Calculated properties

Experimentally, SrCuSF (P4/nmm) has a volume of 16.94 Å³/atom (diffraction).
Q: What does PBEsol+D3(BJ) give for SrCuSF [P4/nmm, No. 129]?
A: The cell volume per atom is 15.7 Å³/atom.

Task: estimate the r2SCAN+rVV10 result for Cu2Cr3NbS8 [R-3m, No. 166].
Answer: cell volume per atom 17.4 Å³/atom

Task: estimate the DFT-PBEsol result for TaTiSi4 [P2/c, No. 13] ((100)-plane biaxial strain: -1.5%).
Answer: cell volume per atom 13.7 Å³/atom

Q: What does DFT-r2SCAN give for TiMo3 [Immm]?
A: The cell volume per atom is 15.7 Å³/atom.

Task: estimate the DFT-PBEsol result for CaTiPt6 [P4/mmm, No. 123].
Answer: cell volume per atom 15.5 Å³/atom

Q: What does SevenNet-0 (machine-learned potential) give for HfSTe [F-43m, No. 216]?
A: The cell volume per atom is 28.5 Å³/atom.

Q: What does DFT-r2SCAN give for Rb8AgAuBr6 [Immm]?
A: The cell volume per atom is 42.3 Å³/atom.

Task: estimate the DFT-HSE06 result for K4SnPb3Br12 [I4/m].
Answer: cell volume per atom 38.6 Å³/atom